According to GGA-PBE, VNiSb (space group F-43m) has a formation energy of -0.1 eV/atom.

According to rev-vdW-DF2, In4NI (space group P3m1) has a volume of 25 Å³/atom.

According to DFT-LDA, La3FeAl2O9 (space group P4/mmm) (under biaxial strain of -3% in the (001) plane) has a density of states within about 0.4 eV of the Fermi level of 0.152 states/eV per atom and a spin polarisation near the Fermi level of -39.80 %.

According to SevenNet-0 (machine-learned potential), NbWCo4 (space group F-43m) has a formation energy of -0.2 eV/atom.

At the PBE+rVV10L level, HfGe4SiN8 (space group R3m) shows a volume of 11 Å³/atom.

At the GGA-PBE level, PdAs2O6 (space group P-31m) shows a formation energy of -0.9 eV/atom.

According to PET-OMat-S (machine-learned potential), ZrW3Si4 (space group Pmm2) (remark: doubtful: it relaxed to a cell whose proportions differ from the given one's by over 8%) has a bulk modulus of 180 GPa.

According to PBE0@PBE, ordered Ga0.5Al0.5N (space group P-6m2) has a calculated smallest direct gap of 3.491 eV.

At the PET-OMat-S (machine-learned potential) level, ZrMoN2 (space group P-6) shows a shear modulus (Hill average) of 128.8 GPa, a Young's modulus (Hill average) of 332.0 GPa, an elastic constant C11 of 412.9 GPa, an elastic constant C12 of 203.1 GPa, an elastic constant C13 of 153.2 GPa and an elastic constant C33 of 513.1 GPa.

According to PET-OMAD-S (machine-learned potential), L10 PtPd has a shear modulus (Hill average) of 55.82 GPa, a Young's modulus (Hill average) of 155.3 GPa, an elastic constant C11 of 353.6 GPa, an elastic constant C12 of 156.9 GPa, an elastic constant C13 of 209.2 GPa and an elastic constant C33 of 283.0 GPa.

According to HSE, Ba2RuTiO6 (space group P4/mmm) (remark: doubtful) has a net magnetic moment of 0.2 μB/atom.

At the GGA-PBE level, ordered PtGe0.5Si0.5 (space group Pmn21) shows a density of states within about 0.2 eV of the Fermi level of 0.233 states/eV per atom.

At the GGA-PBEsol level, B2 RuAl (space group Pm-3m) (ε_[111] = +1%, uniaxial) shows a density of states within about 0.2 eV of the Fermi level of 0.814 states/eV per atom and a mean Fermi velocity of 5.449 10⁵ m/s.

According to GGA-PBEsol, Mg3Cd2ZnSe6 (space group P1) (Cm atomic arrangement with 50% mixed pairs) has an energy relative to the Cm order with 40% unlike pairs of -1.706 meV/atom.

At the GGA-PBEsol level, GeC (space group I-4m2) shows a lattice constant a of 3.202 Å, a lattice constant c of 23.84 Å, a density of 5.750 g/cm³ and a mean distance to the nearest neighbour of 1.910 Å.

At the DFT-LDA level, TiWCoAl5 (space group P4/mmm) shows a formation energy of -0.2 eV/atom.

At the DFT-LDA level, Sb2SSeTe (space group R3m) shows a hole mass (harmonic mean over directions) of 0.129 m_e.

At the GGA-PBE level, ordered SnS0.5Se0.5 (space group Pmm2) (ε_[010] = -0.5%, uniaxial) (remark: without LO-TO splitting) shows a highest zone-center phonon frequency of 119 cm-1.

According to PET-OMAD-S+D3(BJ) (machine-learned potential), ordered In0.5Ga0.5Se (space group R3m) has a lowest optical phonon at the zone centre (negative if imaginary) of 41.82 cm⁻¹.

According to GGA-PBEsol, LuScO3 (space group R3m) (uniaxially strained by +3% along [0001], zero transverse strain) has a calculated band gap of 3.0 eV.

According to GGA-PBE, zincblende AlP (space group F-43m) has a volume of 21 Å³/atom.

At the AM05 level, CrVO4 (space group Pmn21) (remark: doubtful: it includes the strain energy of another functional's geometry) shows a formation energy of -2.1 eV/atom.

At the PBE+D3(BJ) level, Sb2Te3 (space group R-3m) (under biaxial strain of +1% in the (0001) plane) shows a strain normal to the (0001) plane of -1.062 %.

At the PBEsol+D3 level, MgSnO2 (space group P4mm) (remark: doubtful) shows a hole mass (harmonic mean over directions) of 1.662 m_e.

At the GGA-PBEsol level, Ta4Mo2RuCo (space group R-3m) (under biaxial strain of -2% in the (0001) plane) shows a volume of 15 Å³/atom.

According to GW (G0W0 from PBE), InGaAlP3 (space group P3m1) (under biaxial strain of +1% in the (0001) plane) has a calculated smallest direct gap of 1.843 eV.

According to r²SCAN, Ca2CeWS6 (space group P4/mmm) (remark: doubtful: it includes the strain energy of another functional's geometry) has a formation energy of -1.2 eV/atom.

According to DFT-LDA, SnGeGaSb3Te8 (space group Pm) (ε_[010] = -2.4%, uniaxial) (remark: doubtful) has an energy relative to the unstrained cell of 2.861 meV/atom.

At the r2SCAN+rVV10 level, MnCo3 (space group P4/mmm) (under biaxial strain of -2% in the (001) plane) shows a density of states within about 0.2 eV of the Fermi level of 0.702 states/eV per atom, a mean Fermi velocity of 3.118 10⁵ m/s, a spin polarisation near the Fermi level of -62.46 % and a largest spin moment on one atom of 3.294 μB. When unstrained Co0.75Mn0.25 (alloy, Fm-3m) is measured, the ordered moment is 0.6 μB (for Co, average moment).

At the GFN1-xTB (tight binding) level, WSSe (space group Cm) (-0.8% biaxial strain in the (100) plane) (remark: doubtful) shows a mean electron effective mass of 0.60 m_e.

At the PET-MAD-S 1.6 (machine-learned potential) level, MoSi2C3 (space group P3m1) shows a volume of 11 Å³/atom.

At the GGA-PBEsol level, calcite-type CdCO3 (under biaxial strain of +1.5% in the (0001) plane) shows a volume of 12 Å³/atom. Experimentally, unstrained CdCO3 (R-3c) has a volume of 11.39 Å³/atom (diffraction).